{"formula": "InGaO3", "sg": "C2/m", "case": "at 8 GPa", "xc": "r²SCAN", "theoretical band gap [eV]": 2.37, "observed": "InGaO3 (β-Ga2O3 type, C2/m) at ambient pressure: band gap 3.3 eV (approximate)"}
{"formula": "AuCrTe2", "sg": "P-3m1, #164", "case": "-2% biaxial strain in the (11-20) plane", "xc": "PBE", "density of states within about 0.2 eV of the Fermi level [states/eV per atom]": 0.367, "mean Fermi velocity [10⁵ m/s]": 5.134, "spin polarisation near the Fermi level [%]": 25.75, "largest spin moment on one atom [μB]": 3.197, "energy relative to the unstrained cell [meV/atom]": 4.807, "mean in-plane stress, positive in tension [GPa]": -1.568}
{"formula": "Li2VTe2", "sg": "P-4m2, #115", "xc": "PBE", "lattice constant a [Å]": 4.521, "lattice constant c [Å]": 6.545, "density [g/cm³]": 3.973, "mean distance to the nearest neighbour [Å]": 2.765}
{"formula": "La2ScRuO6", "sg": "P4/mmm, #123", "case": "at 6 GPa", "xc": "r²SCAN", "theoretical band gap [eV]": 0.00}
{"formula": "HfSnO4", "sg": "R-3m, #166", "xc": "r²SCAN", "remark": "doubtful: it includes the strain energy of another functional's geometry", "formation energy [eV per atom]": -2.73}
{"formula": "Ti2RhCu", "sg": "P4/mmm", "xc": "MACE-MPA-0 (machine-learned potential)", "bulk modulus [GPa]": 144}
{"formula": "CdGeI4", "sg": "Pm, #6", "case": "-0.75% uniaxial strain along [010]", "xc": "PBE+D3(BJ)", "volume [Å³ per atom]": 35.2}
{"formula": "Ge2V2Te5", "sg": "P-3m1, #164", "case": "P-3m1 order with 43% unlike pairs", "xc": "rVV10", "largest spin moment on one atom [μB]": 2.121, "energy relative to the P-3m1 order with 29% unlike pairs [meV/atom]": -16.35}
{"formula": "LaMnO3", "sg": "Pnma, #62", "case": "-0.8% biaxial strain in the (001) plane", "xc": "r²SCAN", "lattice constant a [Å]": 5.494, "lattice constant b [Å]": 7.776, "lattice constant c [Å]": 5.580, "density [g/cm³]": 6.739, "mean distance to the nearest neighbour [Å]": 2.074, "shortest distance from La to its first shell of neighbours [Å]": 2.417, "observed": "LaMnO3 (Pnma): a = 5.679, b = 7.703, c = 5.541 Å (diffraction, on the paper's own axes); unstrained LaMnO3 (Pnma): density 6.84 g/cm³"}
{"formula": "Li3Ag3Sn2", "sg": "R3m", "case": "-0.5% uniaxial strain along [1-100]", "xc": "rSCAN", "density of states within about 0.2 eV of the Fermi level [states/eV per atom]": 0.242}
{"formula": "CuCoAl2", "sg": "P4/mmm", "xc": "PBE", "net magnetic moment [μB per atom]": 0.12}
{"formula": "L12 ZnPt3", "sg": "Pm-3m, #221", "xc": "AM05", "remark": "doubtful: it includes the strain energy of another functional's geometry", "formation energy [eV per atom]": -0.35}
{"formula": "InAl5N6", "sg": "P3m1, #156", "xc": "r²SCAN", "theoretical band gap [eV]": 1.87}
{"formula": "ordered CsI0.5Br0.5", "sg": "P4/mmm, #123", "xc": "HSE06@PBE", "theoretical smallest direct gap [eV]": 4.645}
{"formula": "HfVSe4", "sg": "Pc, #7", "case": "+1.5% biaxial strain in the (001) plane, other dimensions held", "xc": "PBEsol", "net magnetic moment [μB per atom]": 0.17}
{"formula": "rocksalt TiN", "sg": "Fm-3m, #225", "case": "+3% shear strain between [001] and [110]", "xc": "PET-MAD-S 1.6 (machine-learned potential)", "lowest optical phonon at the zone centre (negative if imaginary) [cm⁻¹]": 534.4}